Calculated properties

formula; symmetry; case; method; volume [Å³ per atom]; observed
Cd2Hg3S3Se2; Imm2; +2.4% biaxial strain in the (001) plane; PET-OMat-S (machine-learned potential); 28.5; -
CoSi2; I4/mcm; -; PET-OMAD-S (machine-learned potential); 11.8; CoSi2 (Fm-3m): volume 12.87 Å³/atom (diffraction)